Calculated properties

| Crystal | Symmetry | Case | observed | Functional | Result |
|---|---|---|---|---|---|
| rhombohedral InCuC₂O₆ | R-3 | - | - | PBEsol | formation energy -1.27 eV per atom |
| orthorhombic CdSnO₂ | Aem2 | - | - | rev-vdW-DF2 | volume 15.6 Å³ per atom |
| In2GaAl3S9 | - | sheet, on the lattice of In2GaSb3S9 | - | PBE | theoretical smallest direct gap 1.912 eV |
| Na2MgCoF7 | Imma | - | - | PBE+U | largest spin moment on one atom 3.280 μB |
| cubic PdNi₃ | Fm-3m | - | Ni0.75Pd0.25 (alloy, Fm-3m): saturation moment per atom = 0.59 μB | PBE | net magnetic moment 0.53 μB per atom |
| Ba2SrNb3O9 | P-3m1 | - | - | PBE | formation energy -2.85 eV per atom |
| hexagonal SiGe | P6₃/mmc | - | - | PBE | density 4.556 g/cm³; mean distance to the nearest neighbour 2.641 Å; lattice constant a 3.826 Å; lattice constant c 5.791 Å; shortest distance from Si to another atom 2.641 Å |
| tetragonal SnInCu | I4mm | at 3 GPa | - | PET-OMat-S (machine-learned potential) | volume 20.3 Å³ per atom |